1. RhSbTe (space group P213): evGW0 from PBE least direct gap by evGW0 1.15 eV
2. NH4(Cl2)2Cl (space group I-42m): the Bethe-Salpeter equation (on r2SCAN's bands) binding energy of the lowest singlet exciton by the Bethe-Salpeter equation 2.608 eV, height of the first bright exciton above the lowest singlet 1524 meV, separation of the lowest singlet from the first that isn't dark 1524 meV, total oscillator strength of the first bright exciton 0.21 per nm³, best-polarised oscillator strength of the first bright exciton 0.3 per nm³, height of the lowest singlet exciton above the lowest triplet 818.4 meV
3. YAl2Si2 (space group P-3m1): GGA-PBEsol mean linear thermal expansion at 300 K in the full quasi-harmonic approximation by PBEsol 10.5 10⁻⁶/K, share of the other modes' expansion at 300 K that stiffening modes cancel, by PBEsol 0.0 %
4. Na2MgH4 (space group Fd-3m), temperature: 600, bands: hse06, doping: 21: Boltzmann transport with scattering in proportion to the density of states (r2SCAN's bands fitted to HSE06's, with spin-orbit coupling) Seebeck coefficient with 10²¹ electrons per cm³ at 600 K, with scattering in proportion to the density of states -20 μV/K, Seebeck coefficient with 10²¹ holes per cm³ at 600 K, with scattering in proportion to the density of states 182 μV/K
5. CaCdO2 (space group I41/amd): HSE theoretical band gap 2.52 eV [measured: Cd0.5Ca0.5O (alloy, Fm-3m): optical gap 2.83 eV]
6. Ta2O3(C2O4)2 (space group Cmmm): r2SCAN+D4 formation energy -1.89 eV per atom
7. ordered Hf0.5Ti0.5F4 (space group Amm2): rev-vdW-DF2 formation energy -3.58 eV per atom
8. UFe3B2 (space group P6/mmm): r²SCAN net magnetic moment 0.20 μB per atom